Task: estimate the DFT-r2SCAN result for ZnScRbBrCl5 (space group No. 1).
Answer: energy of formation -2.0 eV per atom

Q: What does DFT-r2SCAN give for L12 Rh3V (-0.75% uniaxial strain parallel to [111])?
A: The lowest optical phonon at the zone centre (negative if imaginary) is 127.4 cm⁻¹.

Q: What does DFT-r2SCAN give for C54 TiGe2 (space group Fddd)?
A: The electron-phonon coupling constant λ is 0.300 and the electrons' mean free path at 300 K is 11.26 nm.

Task: estimate the DFT-r2SCAN result for Be2Zr (space group P6/mmm).
Answer: resistivity times mean free path, ρλ (in the basal plane) 12.48 10⁻¹⁶ Ω m² and resistivity times mean free path, ρλ (along c) 6.737 10⁻¹⁶ Ω m²

Task: estimate the HSEsol result for Mg2Hf5Zr3Zn2 intermetallic (space group No. 44).
Answer: volume 21 Å³ per atom

Task: estimate the DFT-PBEsol result for Ga2MgS3Se (space group No. 1) (with the lattice vectors of CdGa2S3Se).
Answer: calculated smallest direct gap 2.386 eV

Q: What does PET-OMAD-S+D3(BJ) (machine-learned potential) give for InPS2Se2 (space group No. 5)?
A: The energy of formation is -0.3 eV per atom.

Task: estimate the PET-OMAD-S (machine-learned potential) result for La2PdIrAl4 intermetallic (space group No. 38).
Answer: energy of formation -0.8 eV per atom

Q: What does DFT-HSE06 give for AlIn2AsSb2 (space group No. 119) (+1.5% equibiaxial strain in (001))?
A: The calculated band gap is 0.6 eV.

Task: estimate the DFT-r2SCAN result for ε-FeSi (space group P213) (+3% biaxial strain in the (001) plane, other dimensions held) (remark: without LO-TO splitting).
Answer: top optical phonon 452 cm⁻¹
Experimentally, unstrained FeSi (cubic B20, P213) has a highest zone-centre phonon of 454 cm⁻¹ (single crystal, 4 K, far-infrared reflectivity).

Task: estimate the DFT (LDA) result for VIrSn intermetallic (space group No. 216).
Answer: energy of formation -0.3 eV per atom

Q: What does DFT-HSE06 give for Nb2Al intermetallic (space group No. 139)?
A: The energy of formation is -0.2 eV per atom.

Q: What does DFT-PBEsol give for NaCl-type SrO (-0.8% uniaxial strain parallel to [111])?
A: The static permittivity is 19.
Experiment gives unstrained SrO (cubic, Fm-3m) a static permittivity of 13.3.

Task: estimate the PET-OMat-S (machine-learned potential) result for Ca2AuIn3 intermetallic (space group No. 8).
Answer: energy of formation -0.5 eV per atom

Task: estimate the CHGNet 0.3.0 (machine-learned potential) result for SrCu2O2 (strontium copper oxide) (space group No. 141) (+0.8% uniaxial strain parallel to [110]).
Answer: volume 15 Å³ per atom

Q: What does DFT-HSE06 give for NaSe (sodium selenide) (space group No. 64)?
A: The calculated band gap is 1.8 eV.

Q: What does DFT-PBEsol give for Ni4InSn7 (space group P-43m)?
A: The bulk modulus is 95 GPa.

Task: estimate the SevenNet-l3i5 (machine-learned potential) result for L21 AlCo2Ti.
Answer: lowest optical phonon at the zone centre (negative if imaginary) 153.4 cm⁻¹

Task: estimate the PET-OMAD-S (machine-learned potential) result for InGa5Al2Sb8 (indium gallium aluminum antimonide) (space group No. 160).
Answer: energy of formation -0.1 eV per atom

Task: estimate the PET-MAD-S 1.6+D3(BJ) (machine-learned potential) result for Mg4Na2Cs2As3P (space group No. 107) (at 8 gigapascals).
Answer: volume 22 Å³ per atom

Task: estimate the PBEsol+U+D3(BJ) result for Na5CuO4 (sodium copper oxide) (space group No. 12).
Answer: mean electron mass 1.46 electron masses

Q: What does AM05 give for NaAgO2 (sodium silver oxide) (space group No. 15)?
A: The mean electronic relative permittivity is 4.875 and the long-wavelength refractive index (mean over directions) is 2.208.

Task: estimate the TASK result for B5P3AsSb (space group R3m).
Answer: mean electron mass 0.31 electron masses

Q: What does rVV10 give for β-As2Te3 (space group R-3m) (-3% uniaxial strain along [0001]) (remark: without LO-TO splitting)?
A: The top optical phonon is 177 cm⁻¹.
Measurements on unstrained As2Te3 (R-3m) find a highest zone-centre phonon of 198.3 cm⁻¹ (powder, 295 K, Raman scattering).